We ran DFT-r2SCAN on LiDyS2 (P63mc) and found that its volume per atom is 20.6 Å3/atom.
When tetragonal RbCa2BrCl4 (I4/mcm, No. 140) is calculated with r2SCAN+rVV10, the volume per atom is 26.7 Å3/atom.
When monoclinic GaPO4 (C2, No. 5) is calculated with DFT-PBE, the volume per atom is 12.9 Å3/atom. In experiments on GaPO4 (P3121), the volume is 12.74 Å³/atom (293 K, diffraction).
When zinc-blende BePo (F-43m) is calculated with r2SCAN+rVV10, the volume per atom is 25.0 Å3/atom.
When rhombohedral Sc4Be3Ge4 (R3m, No. 160) is calculated with DFT-r2SCAN, the volume per atom is 16.5 Å3/atom.
We ran DFT-HSE06 on GaAlN2 (P3m1) and found that its volume per atom is 10.9 Å3/atom.
When Cs2CdTe2 (Ibam) is calculated with DFT-PBE, the volume per atom is 47.5 Å3/atom.
When monoclinic Sc2Ti2O7 (C2/m, No. 12) is calculated with DFT-HSE06, the volume per atom is 13.0 Å3/atom.
We ran r2SCAN+rVV10 on orthorhombic Cu3PSe3S (Pmn2_1, No. 31) and found that its volume per atom is 19.3 Å3/atom.
When orthorhombic Mg5Ni2O8 (Immm, No. 71) is calculated with r2SCAN+U, the volume per atom is 9.6 Å3/atom.
We ran DFT-r2SCAN on orthorhombic CeCr2B6 (Immm, No. 71) and found that its volume per atom is 9.2 Å3/atom. When CeCr2B6 (Immm) is measured, the volume is 9.40 Å³/atom (diffraction).
When monoclinic MoP2O7 (P2_1, No. 4) is calculated with DFT-r2SCAN, the volume per atom is 13.9 Å3/atom. When MoP2O7 (Pa-3) is measured, the volume is 12.53 Å³/atom (diffraction).
We ran DFT-r2SCAN on hexagonal LiMn3Co3P4 (P-6m2, No. 187) and found that its volume per atom is 12.0 Å3/atom.
We ran DFT-r2SCAN on Ca3PN (Pm-3m) and found that its volume per atom is 20.8 Å3/atom. As measured, Ca3PN (Pm-3m) has a volume of 21.16 Å³/atom (diffraction).
We ran r2SCAN+D4 on monoclinic N3S4Cl (P2_1/m, No. 11) and found that its volume per atom is 21.7 Å3/atom.
We ran DFT-r2SCAN on orthorhombic Ba2MnS3 (C222_1, No. 20) and found that its volume per atom is 27.9 Å3/atom. In experiments on Ba2MnS3 (Pnma), the volume is 27.35 Å³/atom (25 K, diffraction).
We ran DFT-PBE on YScSb (P4/nmm) and found that its volume per atom is 25.8 Å3/atom.
When rhombohedral K3Cr4F12 (R-3, No. 148) is calculated with r2SCAN+U+rVV10, the volume per atom is 14.2 Å3/atom.
We ran PBE0 on MgBeF4 (I41/amd) and found that its volume per atom is 9.7 Å3/atom.
When trigonal Cs3Ag3Bi2 (P-3m1, No. 164) is calculated with r2SCAN+rVV10, the volume per atom is 40.2 Å3/atom.
When rhombohedral Mn2CrRuO6 (R3, No. 146) is calculated with r2SCAN+U, the volume per atom is 10.5 Å3/atom.
When tetragonal HfTaGe (P4/nmm, No. 129) is calculated with DFT-PBE, the volume per atom is 18.5 Å3/atom.
We ran DFT-r2SCAN on monoclinic K3Mg2SbO6 (C2/m, No. 12) and found that its volume per atom is 13.0 Å3/atom.
When Na2MoTcO6 (I4/m) is calculated with DFT-r2SCAN, the volume per atom is 11.3 Å3/atom.